{"formula": "lanthanum vanadite", "sg": "Pm-3m", "xc": "DFT (PBEsol)", "remark": "not the ground state", "volume [Å³ per atom]": 11, "experimental value": "volume = 11.96 Å³/atom (diffraction)"}
{"formula": "TaGaBa2O6", "sg": "P4/mmm", "xc": "DFT (PBE)", "shear modulus (Hill average) [GPa]": 92.63, "Young's modulus (Hill average) [GPa]": 228.8, "elastic constant C11 [GPa]": 296.6, "elastic constant C12 [GPa]": 95.00, "elastic constant C13 [GPa]": 89.66}
{"formula": "InGa4BN6", "sg": "P3m1", "xc": "MACE-MPA-0 (machine-learned potential)", "formation energy [eV per atom]": -0.3}
{"formula": "NbHfSeSTe2", "case": "two-dimensional (2D) nanosheet", "xc": "DFT (PBEsol)", "mean distance to the nearest neighbour [Å]": 2.623, "height between the outermost atoms [Å]": 3.841, "lattice constant a [Å]": 7.180, "lattice constant b [Å]": 12.47, "mean distance from the Nb site to its 6 nearest neighbours [Å]": 2.630}
{"formula": "CrTi4N3", "sg": "P6_3/mmc", "xc": "PET-OMat-S (machine-learned potential)", "formation energy [eV per atom]": -1.3}
{"formula": "ordered InSe0.75S0.25", "sg": "P3m1", "xc": "r2SCAN+D4", "computed smallest direct gap [eV]": 0.891}
{"formula": "V2InTlO6", "sg": "R-3", "case": "0% unlike-species pairs, R-3 ordering", "xc": "DFT (PBEsol)", "remark": "doubtful", "lattice constant a [Å]": 5.853}
{"formula": "Sn4ZnS5", "sg": "I4/mmm", "case": "at 1.5 GPa", "xc": "r2SCAN+rVV10", "lattice constant a [Å]": 4.011, "lattice constant c [Å]": 28.66, "density [g/cm³]": 5.046, "mean distance to the nearest neighbour [Å]": 2.505, "shortest distance from Zn to its first shell of neighbours [Å]": 2.286, "longest distance from Zn to its first shell of neighbours [Å]": 2.286}
{"formula": "lanthanum copper oxyselenide", "sg": "P4/nmm", "xc": "DFT (PBE)", "lattice constant a [Å]": 4.074, "lattice constant c [Å]": 8.854, "density [g/cm³]": 6.720, "mean distance to the nearest neighbour [Å]": 2.455, "shortest distance from Se to its first shell of neighbours [Å]": 2.527, "longest distance from Se to its first shell of neighbours [Å]": 2.527, "experimental value": "a = 4.067, c = 8.797 Å (diffraction)"}
{"formula": "Sb2WO6", "sg": "Aea2", "xc": "DFT (PBEsol)", "lattice constant a [Å]": 5.314, "lattice constant b [Å]": 16.88, "lattice constant c [Å]": 5.420, "density [g/cm³]": 7.149, "mean distance to the nearest neighbour [Å]": 1.938, "experimental value": "Sb2WO6 (tungstibite, P21212): density = 6.9 g/cm³ (single crystal)"}
{"formula": "Zn2MgO3", "sg": "P3m1", "case": "under biaxial strain of -0.75% in the (0001) plane", "xc": "rigid-ion Morse (force field)", "volume [Å³ per atom]": 12}
{"formula": "CdCu2O3", "sg": "P3m1", "xc": "DFT (PBEsol)", "density of states within about 0.4 eV of the Fermi level [states/eV per atom]": 0.779, "spin polarisation near the Fermi level [%]": -8.13, "largest spin moment on one atom [μB]": 0.181}
{"formula": "ordered Ga0.125Al0.875N", "sg": "Cm", "xc": "DFT (PBEsol)", "volume [Å³ per atom]": 11}
{"formula": "RhRu3", "sg": "Pm-3m", "case": "under biaxial strain of +1% in the (110) plane", "xc": "PET-MAD-S 1.6 (machine-learned potential)", "lowest optical phonon at the zone centre (negative if imaginary) [cm⁻¹]": 109.0}
{"formula": "211 MAX phase AlNb2C", "case": "with the lattice vectors of Nb2GaC", "xc": "AM05", "computed band gap [eV]": 0.0, "experimental value": "unstrained AlNb2C (P63/mmc): band gap = 0 eV (a metal, no gap)"}
{"formula": "erbium orthovanadate", "sg": "I-4m2", "xc": "MACE-MPA-0 (machine-learned potential)", "volume [Å³ per atom]": 14, "experimental value": "ErVO4 (I41/amd): volume = 13.17 Å³/atom (diffraction)"}
{"formula": "Bi2TeI", "sg": "R-3m", "xc": "PET-MAD-S 1.6+D3(BJ) (machine-learned potential)", "volume [Å³ per atom]": 38}
{"formula": "Sc5InN6", "sg": "Cmmm", "case": "+0.75% biaxial strain in the (100) plane", "xc": "DFT (PBE)", "energy relative to the unstrained cell [meV/atom]": 1.449, "mean in-plane stress, positive in tension [GPa]": 2.764}
{"formula": "Zr2Nb3N5", "sg": "R-3m", "xc": "PET-OMAD-S (machine-learned potential)", "formation energy [eV per atom]": -1.5}
{"formula": "ordered Ga0.5Al1.5O3", "sg": "R32", "xc": "MACE-MPA-0+D3(BJ) (machine-learned potential)", "energy relative to the R3 order [meV/atom]": 1.844}
{"formula": "AlBP2", "sg": "P-3m1", "xc": "PBE+D3(BJ)", "formation energy [eV per atom]": 0.0}
{"formula": "tungsten(VI) oxide", "sg": "P-42_1m", "case": "under biaxial strain of -1.5% in the (001) plane", "xc": "DFT (PBE)", "energy relative to the unstrained cell [meV/atom]": 4.605, "mean in-plane stress, positive in tension [GPa]": -3.622}
{"formula": "ordered Hf0.25Ti0.75Si0.5Ge0.5", "sg": "Pm", "case": "at p = 3 GPa", "xc": "DFT (PBEsol)", "volume [Å³ per atom]": 15}
{"formula": "boron nitride", "sg": "P-6m2", "case": "under biaxial strain of -0.8% in the (0001) plane", "xc": "rev-vdW-DF2", "energy relative to the unstrained cell [meV/atom]": 4.057, "mean in-plane stress, positive in tension [GPa]": -9.069}
{"formula": "CoZrP", "sg": "F-43m", "xc": "r2SCAN meta-GGA", "volume [Å³ per atom]": 15}
{"formula": "CoGa2O4", "sg": "Fd-3m", "case": "-1% uniaxial strain along [110]", "xc": "SevenNet-0+D3(BJ) (machine-learned potential)", "volume [Å³ per atom]": 11}
{"formula": "CeGeO4", "sg": "I41/a", "xc": "rSCAN", "remark": "doubtful: it includes the strain energy of another functional's geometry", "formation energy [eV per atom]": -2.8}
{"formula": "CrNi3Ag3O8", "sg": "R-3m", "xc": "PBE+U", "volume [Å³ per atom]": 13}
{"formula": "ordered Mg0.5Zn0.5O", "sg": "R3m", "case": "under biaxial strain of -0.8% in the (0001) plane", "xc": "HSE06@PBE", "computed smallest direct gap [eV]": 3.479, "experimental value": "Mg0.5Zn0.5O (alloy, P63mc): band gap = 4.5 eV (film)"}
{"formula": "Co12MoNb3", "sg": "P4/mmm", "case": "under biaxial strain of +1% in the (001) plane", "xc": "SevenNet-0 (machine-learned potential)", "energy relative to the unstrained cell [meV/atom]": 1.318, "mean in-plane stress, positive in tension [GPa]": 1.698}
{"formula": "Y2ScAlO6", "sg": "R-3", "xc": "DFT (PBEsol)", "hole mass (harmonic mean over directions) [m_e]": 0.974, "shear modulus (Hill average) [GPa]": 79.84, "Young's modulus (Hill average) [GPa]": 204.5, "elastic constant C11 [GPa]": 337.6, "elastic constant C12 [GPa]": 139.1}
{"formula": "RuCo2NiSi8", "sg": "P2/m", "case": "-2.4% biaxial strain in the (100) plane", "xc": "DFT (PBE)", "computed band gap [eV]": 0.0}